- rhombohedral antimony tritelluride: rev-vdW-DF2 calculated band gap 0.00 eV [observed: band gap 0.3 eV (rhombohedral)]
- rhombohedral BiSb$_{3}$Te$_{6}$ (#160): rev-vdW-DF2 calculated band gap 0.05 eV [observed: BiSb3Te6 (alloy, R-3m): band gap 0.17 eV (FTIR absorption edge)]
- rhombohedral Ag$_{3}$RbCs$_{2}$P$_{2}$ (#166): DFT-HSE06 calculated band gap 2.10 eV
- monoclinic barium disulfide (#15): HSEsol calculated band gap 2.62 eV [observed: BaS2 (C2/c): band gap 2.7 eV (film, 295 K, optical transmission)]